Calculated properties

Crystal  Symmetry  System  expt.  Method  Remark  Result
GaAl3BAs5  R3m  -  -  PET-OMat-S (machine-learned potential)  -  softest optical mode frequency at q = 0 (negative if unstable) 47.26 cm-1
ZnCu2Zr  Fm-3m  -  volume 14.75 Å³/atom (diffraction)  PET-OMAD-S (machine-learned potential)  -  volume per atom 14.3 Å³/atom
Ag2SiO3  P21/c  -  -  r2SCAN  doubtful  relative permittivity εr (electronic contribution, averaged over directions) 4.060; zero-frequency electronic refractive index (directional average) 2.015
CuScSe2  P-421m  keeping the ScCuS2 lattice  -  r²SCAN+D3(BJ)  doubtful  static k value 18.4
ordered Ti2Mg0.75Cd0.25  C2/m  -  -  PBEsol  -  average bond length from Mg to its 4 closest atoms 2.809 Å; average bond length from Cd to its 4 closest atoms 2.809 Å
Be3HgS3Se  R3m  -  -  vdW-DF2  -  volume per atom 18.9 Å³/atom
SnPdTi  P63/mmc  -  -  LAK  -  density of states N(E) averaged over approximately EF ± 0.2 eV 0.873 states/eV per atom
Sn4Co  Ccce  -  -  N12-SX  -  density of states N(E) averaged over approximately EF ± 0.4 eV 0.294 states/eV per atom
ordered Cd0.25Zn0.75O  P-4m2  -  -  r2SCAN  -  E_f -1.49 eV/atom
RuNiSrGe2  I-4m2  -  -  MACE-MPA-0 (machine-learned potential)  -  elastic stiffness constant C44 46.28 GPa; VRH Poisson's ratio 0.259; longitudinal sound speed in the polycrystalline material 4.176 km/s; polycrystalline transverse sound velocity 2.383 km/s; elastic Debye temperature θD 295.3 K
AlSc2Y2N5  R3m  ε_[1-100] = +1%, uniaxial  -  HSE06  -  mean transverse strain ε_trans -0.247 %
NbP2 (niobium diphosphide)  P6/mmm  -  -  HSE06  -  density of states N(E) averaged over approximately EF ± 0.2 eV 0.532 states/eV per atom; mean Fermi speed 7.452 10⁵ m/s